DFT results

With BLYP, we obtain for α-cristobalite silica (P41212) (remark: doubtful: it includes the strain energy of another functional's geometry) a ΔEf of -2.9 eV per atom. Experimentally, SiO2 (P41212) has a formation enthalpy of -908.3 kJ/mol (298 K).
Calculations on monoclinic In4Al2P3Sb3 (Cm) with TPSS (remark: doubtful: it includes the strain energy of another functional's geometry) yield a ΔEf of -0.1 eV per atom.
Calculations on monoclinic ordered Sn0.5Ge0.5Se0.75Te0.25 (Pm) with optB88-vdW (remark: doubtful: it includes the strain energy of another functional's geometry) yield a ΔEf of -0.3 eV per atom.
With MS2, we obtain for orthorhombic IrPtSi2 (Pmn21) (remark: doubtful: it includes the strain energy of another functional's geometry) a ΔEf of -0.6 eV per atom.
With DFT-LDA, we obtain for a freestanding sheet of monoclinic BiVSe4 (P2/m) (number of layers: 1) (remark: doubtful: it includes the strain energy of another functional's geometry) a ΔEf of -0.3 eV per atom.
With DFT (PBEsol), we obtain for monoclinic ordered Sn0.5Ge0.5O2 (P21/c) a ΔEf of -1.8 eV per atom.
Calculations on orthorhombic ordered Sn0.5Si0.5O2 (Pmmm) with r2SCAN meta-GGA (remark: doubtful: it includes the strain energy of another functional's geometry) yield a ΔEf of -2.1 eV per atom.
Calculations on orthorhombic WMnCo2P2 (Pmn21) with r2SCAN meta-GGA (remark: doubtful: it includes the strain energy of another functional's geometry) yield a ΔEf of -0.5 eV per atom.
With DFT (PBEsol), we obtain for MgCdZn6O8 (Cm) a ΔEf of -1.6 eV per atom.
With MACE-MPA-0 (machine-learned potential), we obtain for monoclinic ordered Hf0.5Ti0.5TaSi4 (Cm) a ΔEf of -0.5 eV per atom.
Calculations on a freestanding sheet of monoclinic ordered GeS0.5Se0.25Te0.25 (Pm) (number of layers: 1) with rev-vdW-DF2 yield a ΔEf of -0.2 eV per atom.
With PET-OMAD-S (machine-learned potential), we obtain for orthorhombic ordered W0.5Mo0.5 (Cmme) a ΔEf of 0.0 eV per atom.
Calculations on monoclinic ordered GeS0.5Se0.5 (P21/m) with PW91 (remark: doubtful: it includes the strain energy of another functional's geometry) yield a ΔEf of -0.3 eV per atom.
With MACE-MPA-0 (machine-learned potential), we obtain for tetragonal ordered Sr2Hf0.5Ti0.5NbO6 (I4/mmm) a ΔEf of -3.2 eV per atom.
Calculations on tetragonal AgFeAs (P4/nmm) with DFT (PBEsol) yield a ΔEf of -0.1 eV per atom.
With DFT (PBE), we obtain for orthorhombic Cs2HgTeS (Pmc21) (remark: doubtful: it includes the strain energy of another functional's geometry) a ΔEf of -0.8 eV per atom.